When Sc3InAl2N6 (P3m1) is calculated with r²SCAN, the cell length a is 3.101 Å, the lattice constant c is 15.21 Å, the D_calc is 5.082 g/cm^3 and the average nearest-neighbor distance is 2.175 Å.
We ran GGA-PBEsol on Ag2MgSe4Sn (I-4) and found that its cell length a is 6.015 Å, its lattice constant c is 11.81 Å, its D_calc is 5.245 g/cm^3 and its average nearest-neighbor distance is 2.577 Å.
In experiments on GaInO4Zn (R-3m), the density is 6.1 g/cm³ (single crystal, epitaxial film, X-ray reflectivity). We ran r²SCAN on GaInO4Zn (R3m) (at p = 16 GPa) and found that its cell length a is 3.239 Å, its lattice constant c is 25.14 Å, its D_calc is 6.846 g/cm^3, its average nearest-neighbor distance is 1.935 Å, its distance from zinc to the closest atom in its first coordination shell is 1.914 Å and its maximum first-shell bond length around zinc is 1.944 Å.
We ran r2SCAN+rVV10 on InS6Sb2Sc (R3m) and found that its cell length a is 3.820 Å, its lattice constant c is 55.00 Å, its D_calc is 4.270 g/cm^3, its average nearest-neighbor distance is 2.622 Å, its distance from scandium to the closest atom in its first coordination shell is 2.491 Å and its maximum first-shell bond length around scandium is 2.770 Å.
In the lab, CoO2Pd (3R delafossite, R-3m) at ambient pressure shows a = 2.83, c = 17.745 Å (powder X-ray diffraction). When CoO2Pd delafossite (at p = 5 GPa) is calculated with r²SCAN, the cell length a is 2.801 Å, the lattice constant c is 17.69 Å, the D_calc is 8.182 g/cm^3, the average nearest-neighbor distance is 1.907 Å, the distance from oxygen to the closest atom in its first coordination shell is 1.881 Å and the maximum first-shell bond length around oxygen is 1.987 Å.
When AgBTi (Cmcm) is calculated with r²SCAN, the cell length a is 3.341 Å, the lattice parameter b is 14.78 Å, the lattice constant c is 3.060 Å, the D_calc is 7.322 g/cm^3, the average nearest-neighbor distance is 2.181 Å and the distance from boron to the closest atom in its first coordination shell is 1.758 Å.
When AlIn3P3Sb (Pmm2) (+2% equibiaxial strain in (100)) is calculated with HSE, the cell length a is 4.175 Å, the lattice parameter b is 8.547 Å, the lattice constant c is 6.086 Å, the D_calc is 4.482 g/cm^3, the average nearest-neighbor distance is 2.527 Å and the distance from indium to the closest atom in its first coordination shell is 2.566 Å.
We ran r²SCAN on InO3Sr (Pm-3m) and found that its cell length a is 4.143 Å, its D_calc is 5.848 g/cm^3, its average nearest-neighbor distance is 2.243 Å and its average distance between Sr and its 12 nearest neighbours is 2.930 Å.